r2SCAN+rVV10 run on Ta3Co2B3Te (C2/m) finished: volume = 13 Å³/atom
PBE run on RhPd7Se (Amm2) finished: volume = 16 Å³/atom
r2SCAN+rVV10 run on Ba2YInSe5 (Cmc21) finished: volume = 30 Å³/atom; vs observed: volume = 29.37 Å³/atom (153 K, diffraction)
PBE run on Ba2SmMoO6 (Fm-3m) finished: volume = 16 Å³/atom; vs observed: Ba2SmMoO6 (I4/mmm): volume = 15.25 Å³/atom (diffraction)
HSE06 run on CdNiF5 (C2/c) finished: volume = 13 Å³/atom
r2SCAN+rVV10 run on RbLu2TaO6 (P21) finished: volume = 13 Å³/atom
r2SCAN+U+rVV10 run on Cs2NbVBr6 (P-6m2) finished: volume = 31 Å³/atom
r2SCAN0 run on strontium hexafluorosilicate (SrSiF6) (Fm-3m) finished: volume = 17 Å³/atom
r2SCAN+U run on Mn2FeF6 (Cmmm) finished: volume = 13 Å³/atom
r2SCAN+U run on cubic perovskite thallium manganese chloride finished: volume = 25 Å³/atom
r2SCAN run on W3Ni3SiP2 (P-62m) finished: volume = 12 Å³/atom
r2SCAN run on Co9H (Immm) finished: volume = 10 Å³/atom